r²SCAN+U run on RbFe2F6 (Imma) finished: V/N = 16 Å³/atom; vs observed: RbFe2F6 (Pnma): volume = 14.78 Å³/atom (296 K, diffraction)
DFT-r2SCAN run on CsLaMgTe2S (Cmcm) finished: E_f = -1.7 eV per atom
DFT-PBE run on mitrofanovite Pt3Te4 finished: magnetization M = 0.0 Bohr magnetons per atom
DFT-r2SCAN run on Li2YScO4 (P2/c) finished: computed bandgap = 4.7 eV